First-principles data

When FeCo2Ni3 (P2/m) (+1.5% biaxial strain in the (001) plane) is calculated with MACE-MPA-0 (machine-learned potential), the strain-induced change in total energy is 6.337 meV atom⁻¹ and the direction-averaged in-plane stress σip (positive for tension) is 5.863 GPa. When ordered Mg0.5Zn0.5O (I41/amd) is calculated with optB88-vdW, the calculated bandgap energy is 1.96 eV. In the lab, Mg0.5Zn0.5O (alloy, P63mc) shows a band gap of 4.5 eV (film). We ran MACE-MPA-0+D3(BJ) (machine-learned potential) on Ba2OI2 (Cmmm) and found that its bulk modulus B is 19 GPa. When CoNiSn2 (P-3m1) is calculated with PBEsol, the volume per atom is 16.6 Å³/atom. When Zr2VN3 (P-6m2) (on the lattice of Nb2VN3) is calculated with LDA, the calculated bandgap energy is 0.00 eV. We ran PBEsol+D3 on ordered GaP0.5As0.5 (P3m1) (remark: doubtful: it includes the strain energy of another functional's geometry) and found that its formation energy per atom is -0.33 eV per atom. We ran PET-OMat-S (machine-learned potential) on Fe2Co3Ni3 (P-4m2) (-2% biaxial strain in the (001) plane) and found that its strain-induced change in total energy is 5.525 meV atom⁻¹ and its direction-averaged in-plane stress σip (positive for tension) is -4.209 GPa. We ran r²SCAN on Nb3VO8 (Cmmm) (+2.4% uniaxial strain along [001]) and found that its lattice parameter a is 6.656 angstrom, its b-axis lattice constant is 6.716 angstrom, its cell parameter along the c axis is 6.216 angstrom, its density is 5.470 g/cm³, its average nearest-neighbor distance ⟨dNN⟩ is 2.001 angstrom and its minimum first-shell distance around V is 1.984 angstrom.